DFT results

Crystal & Symmetry & Case & experiment & Method & Volume per atom [Å^3/atom] \\
\hline
zirconium titanium nitride (Zr$_4$TiN$_5$) & R$\bar{3}$m, no. 166 & - & - & GGA-PBEsol & 11.3 \\
Ba$_2$PTaO$_6$ & P4/mmm, no. 123 & - & - & LDA & 13.1 \\
W3Mo2CrN6 & C2/m & -1.2% biaxial strain in the (001) plane & - & GGA-PBE & 9.8 \\
zinc oxide (ZnO) & F$\bar{4}$3m, no. 216 & - & ZnO (P63mc): volume 11.90 Å³/atom (293 K, diffraction) & r²SCAN & 11.9 \\